DFT results

* BaMnO3 (barium manganite) (space group P-6m2): r2SCAN meta-GGA largest atomic moment 2.43 μB, magnetisation 0.00 T, lead of parallel spins over the best other order -101 meV per magnetic atom; vs lab value: BaMnO3 (P63/mmc): ordered moment = 1.31 μB (for Mn, 1.7 K, neutron powder diffraction)
* Li4FeCr3O8 (space group P-4m2): r²SCAN+U largest atomic moment 3.94 μB, magnetisation 0.00 T, lead of parallel spins over the best other order -90 meV per magnetic atom
* perovskite ThTaN3: HSE06 hybrid DFT calculated least direct gap 0.90 eV
* LiYbAs (space group P-6m2): r2SCAN meta-GGA formation energy -1.06 eV/atom
* LuOs2B3 (space group Cmcm): r2SCAN meta-GGA volume 11.1 Å³/atom
* ZrMoSb4 (space group Cm): r2SCAN meta-GGA net magnetic moment 0.00 μB/atom
* tetragonal silver mercury iodide: r²SCAN+rVV10 net magnetic moment 0.00 μB/atom
* Ta2WB4 (space group Immm): DFT (PBE) density 13.66 g/cm³, energy above competing phases 98 meV/atom, cohesive energy 7.64 eV/atom, states at Fermi level 0.32 per eV per atom
* NdSBr (space group P2_1/c): DFT (PBE) volume 29.2 Å³/atom; vs lab value: volume = 27.81 Å³/atom (diffraction)
* antiperovskite Mn3NiN (space group Pm-3m): phonons alone in PBEsol, with the spins held in order, at 300 K phonon-limited resistivity at 300 K 179.85 μΩ cm, phonon-limited mean free path of electrons at 300 K 1.1 nm
* PdTl2Pb (space group I4/mcm): r²SCAN+rVV10 net magnetic moment 0.00 μB/atom
* Ba2FeSbO6 (space group P4/mmm): r2SCAN meta-GGA density 6.80 g/cm³, energy above competing phases 19 meV/atom, cohesive energy 5.17 eV/atom
* Ca4Gd3I17 (space group Cm): r2SCAN meta-GGA volume 47.4 Å³/atom
* NiO(OH) (nickel oxide hydroxide) (space group C2/c): r2SCAN meta-GGA density 4.54 g/cm³, energy above competing phases 6 meV/atom, cohesive energy 4.23 eV/atom; vs lab value: NiO(OH) (β): density = 4.62 g/cm³ (powder, X-ray diffraction)
* Y2SnS4 (space group Fd-3m): r2SCAN meta-GGA volume 27.5 Å³/atom
* Ca2Eu3Br4F6 (space group I4mm), U: 5, valence: 2: r²SCAN+U, with Eu²⁺ and U = 5 eV position of the highest filled 4f level by r2SCAN+U 1.9 eV, position of the lowest empty 4f level by r2SCAN+U 12.5 eV
* Li4CrMn2P3 (space group Cmme): r2SCAN meta-GGA formation energy -0.69 eV/atom
* MnFe5Pt2 (space group P-4m2): r2SCAN meta-GGA net magnetic moment 2.37 μB/atom
* Pb2BiO2(AsO4) (space group Cmc2_1): HSE06 hybrid DFT calculated least direct gap 3.89 eV
* Mg3PCl3 (space group Pm-3m): HSE06 hybrid DFT calculated band gap 3.30 eV
* KIrBr2F4 (space group C2/c): r2SCAN meta-GGA density 4.60 g/cm³, energy above competing phases 55 meV/atom, cohesive energy 3.41 eV/atom
* PbF2 (lead(II) fluoride) (space group P-3m1): HSE06 hybrid DFT formation energy -2.28 eV/atom; vs lab value: PbF2 (phase not stated): formation enthalpy = -664 kJ/mol (298 K)
* TlFeBr3 (space group Immm): r2SCAN meta-GGA volume 37.3 Å³/atom
* LaRhIn (space group P-62m): DFT (PBE) net magnetic moment 0.00 μB/atom
* BeBr2 (beryllium bromide) (space group Pmc2_1): HSE06+D3 calculated least direct gap 5.94 eV, density 3.97 g/cm³, energy above competing phases 15 meV/atom; vs lab value: BeBr2 (orthorhombic, Ibam): density = 3.465 g/cm³ (298 K)
* GdTiNbO6 (space group P21/c): r²SCAN+U calculated band gap 3.82 eV
* RbGaH2 (space group Pnma): HSE06 hybrid DFT calculated band gap 2.10 eV
* Cs2PdO2 (space group Immm): DFT (PBE) net magnetic moment 0.00 μB/atom
* CaAl2Te4 (space group I422): HSE06 hybrid DFT calculated band gap 2.05 eV
* NdNbB2S (space group P3m1): DFT (PBE) volume 14.1 Å³/atom
* Cs2Li2TiO4 (space group P-1): r2SCAN meta-GGA net magnetic moment 0.00 μB/atom
* SmRh2Ge2 (space group I4/mmm): r2SCAN meta-GGA volume 17.8 Å³/atom